We ran MACE-MPA-0 (machine-learned potential) on cubic manganese telluride (MnTe) in F-43m and found that its atomic volume is 33 Å^3/atom. Experimentally, MnTe (P63/mmc) has a volume of 26.62 Å³/atom (diffraction).
We ran BEEF-vdW on an iodine-on-sulfur substitution (site 1 of 6) in trigonal VWS3Se in P3m1 (1 in 18) and found that its ΔE_sub is 1.9 eV.